We ran HSE06+D3 on MgAl2SnO6 (P-3m1, No. 164) (under 6 GPa pressure) and found that its change in volume is -7.200 %.
When ordered Ba0.5Sr0.5HfO3 (R3m, No. 160) (at the lattice parameters of BaSrTi2O6) is calculated with hybrid DFT (HSE06), the calculated smallest direct gap is 5.481 eV.
We ran MACE-MPA-0 (machine-learned potential) on PbGe2Si3N8 (Pm) (remark: without LO-TO splitting) and found that its highest zone-center phonon frequency is 855 cm⁻¹.
We ran hybrid DFT (HSE06) on Y4Ag3Zn (P4/mmm, No. 123) (remark: doubtful: it includes the strain energy of another functional's geometry) and found that its formation energy is -0.36 eV per atom.
When Al4ZrGeS10 (Amm2, No. 38) is calculated with TASK, the hole mass (harmonic mean over directions) is 0.567 m_e.
When TlSe-type InTe (-2.4% biaxial strain parallel to (100), zero out-of-plane strain) is calculated with r²SCANh, the energy relative to the unstrained cell is 7.930 meV/atom and the mean in-plane stress, positive in tension is -1.691 GPa.
We ran DFT (PBEsol) on ZrSi3 (Pm-3m, No. 221) and found that its elastic Debye temperature is 425.1 K, its elastic constant C11 is 168.9 GPa, its elastic constant C12 is 98.03 GPa, its elastic constant C13 is 106.2 GPa, its elastic constant C33 is 147.2 GPa and its elastic constant C44 is 62.16 GPa.
We ran DFT (PBEsol) on BePb3Te3S (R3m, No. 160) and found that its formation energy is -0.24 eV per atom.
When In2B4PSb5 (P3m1, No. 156) (biaxially strained by -1.5% in the (0001) plane) is calculated with r²SCAN+rVV10 (remark: doubtful), the energy relative to the unstrained cell is 1.498 meV/atom.
When InGaAlAs3 (P3m1, No. 156) is calculated with GFN1-xTB (tight binding), the volume is 23.6 Å³ per atom.
We ran DFT (r2SCAN) on ordered PbZr0.5Ti0.5O3 (P4/mmm, No. 123) (remark: doubtful) and found that its mean electron effective mass is 0.82 electron masses.
We ran DFT (r2SCAN) on Au4Pb (I4/mmm) and found that its density of states within about 0.2 eV of the Fermi level is 0.312 states/eV per atom.
When Zr3CrAl2C2 (P3m1, No. 156) is calculated with hybrid DFT (HSE06), the calculated band gap is 0.00 eV.
When SnTeS4 (P2/m, No. 10) (applied [100]–[010] shear of +4.5%) is calculated with MACE-MPA-0+D3(BJ) (machine-learned potential), the energy relative to the unstrained cell is 0.977 meV/atom and the shear stress is 0.296 GPa.
We ran PBE+U on Tl3VF7 (Cm) and found that its net magnetic moment is 0.09 μB per atom.
When ZrSiS (P4/nmm, No. 129) (biaxially strained by -3% in the (110) plane) is calculated with vdW-DF (remark: without LO-TO splitting), the highest zone-center phonon frequency is 373 cm⁻¹. In experiments on unstrained ZrSiS (tetragonal PbFCl-type, P4/nmm), the highest zone-centre phonon is 347 cm⁻¹ (single crystal, 300 K, Raman spectroscopy).
We ran rev-vdW-DF2 on SeO2 (C2/c) (remark: doubtful: it relaxed to a cell whose proportions differ from the given one's by over 8%) and found that its calculated smallest direct gap is 3.264 eV.
We ran DFT (PBEsol) on MnZnGa4O8 (F-43m, No. 216) (biaxially strained by +1% in the (111) plane) and found that its largest spin moment on one atom is 4.364 μB, its energy relative to the unstrained cell is 2.031 meV/atom and its mean in-plane stress, positive in tension is 3.307 GPa.
We ran DFT (r2SCAN) on AlZnSbO (P4/nmm, No. 129) and found that its density is 5.821 g/cm³, its mean distance to the nearest neighbour is 2.298 Å, its lattice constant a is 3.572 Å, its lattice constant c is 10.29 Å and its mean distance from the Al site to its 4 nearest neighbours is 1.950 Å.
When K2SrCdSb2 (P-4m2, No. 115) is calculated with MS2 (remark: doubtful), the hole mass (harmonic mean over directions) is 0.334 m_e.
When NbTa4Mo (C2/m, No. 12) (at the lattice parameters of NbW4Mo) is calculated with DFT (PBEsol), the elastic Debye temperature is 296.8 K.
We ran PET-MAD-S 1.6 (machine-learned potential) on Ag2F3 (R-3c, No. 167) (R-3 starting geometry) and found that its formation energy is -1.24 eV per atom.
When Na2ScBiSe2S2 (P2/m, No. 10) is calculated with hybrid DFT (HSE06), the mean distance from the Bi site to its 6 nearest neighbours is 2.834 Å.
When CaAl2SnO6 (P-3m1) is calculated with HSE06+D3, the bulk modulus is 174 GPa.
When SNF3 (Pnma, No. 62) (under 2 GPa pressure) is calculated with DFT (r2SCAN), the calculated band gap is 5.23 eV.
We ran DFT (r2SCAN) on U2Co3Si (P63/mmc) (+1.2% biaxial strain in the (0001) plane) and found that its net magnetic moment is 0.41 μB per atom.
We ran DFT (r2SCAN) on Ru7Pt (Fmm2) (+2% uniaxial strain along [010]) and found that its volume is 13.9 Å³ per atom.
We ran DFT (PBEsol) on K2TeI6 (I4/m, No. 87) and found that its mean electron effective mass is 0.55 electron masses.
When CsYbO2 (R-3m, No. 166) is calculated with MACE-MPA-0 (machine-learned potential) (remark: doubtful: it relaxed to a cell whose proportions differ from the given one's by over 8%), the shear modulus (Hill average) is 24.03 GPa, the Young's modulus (Hill average) is 62.70 GPa, the elastic constant C11 is 98.00 GPa, the elastic constant C12 is 39.28 GPa, the elastic constant C13 is 30.17 GPa and the elastic constant C33 is 88.58 GPa.
When MnAg3 (Pm-3m, No. 221) (at the lattice parameters of MnPt3) is calculated with DFT (r2SCAN), the elastic constant C12 is 181.9 GPa, the elastic constant C44 is 87.85 GPa, the largest spin moment on one atom is 4.199 μB and the Poisson's ratio (Hill average) is 0.385.
When Gd2InO2 (I4/mmm, No. 139) is calculated with WC, the density of states within about 0.2 eV of the Fermi level is 0.692 states/eV per atom, the spin polarisation near the Fermi level is -14.63 % and the largest spin moment on one atom is 6.865 μB.
We ran DFT (PBEsol) on Y2PdPb (P21/m, No. 11) (at the lattice parameters of Y2PdGe) and found that its density of states within about 0.2 eV of the Fermi level is 0.408 states/eV per atom.